Calculated properties

Formula & Symmetry & Case & expt. & Theory & Result \\
\hline
cubic TaCo2 & No. 227 & - & - & PBEsol+DMFT & largest lasting moment of a d shell in the paramagnet 0.236 μB; largest instantaneous moment of a d shell 1.479 μB; mass enhancement of the quasiparticles 1.363 \\
tetragonal Mg2RuCu & No. 123 & +2% (110) biaxial strain & - & PET-OMat-S (machine-learned potential) & energy relative to the unstrained cell 6.241 meV/atom; mean in-plane stress, positive in tension 3.264 GPa \\
hexagonal Sc3RuIr2Al3 & No. 189 & using the Sc3RuIr2Ga3 cell parameters & - & DFT-r2SCAN & mean distance to the nearest neighbour 2.658 Å; mean distance from the Al site to its 12 nearest neighbours 2.902 Å \\
orthorhombic C2H2N2S2 & No. 61 & pressure: 3 GPa & C2H2N2S2 (Pbca) at ambient pressure: volume = 14.53 Å³/atom (296 K, diffraction) & rVV10 & volume 12 Å³ per atom \\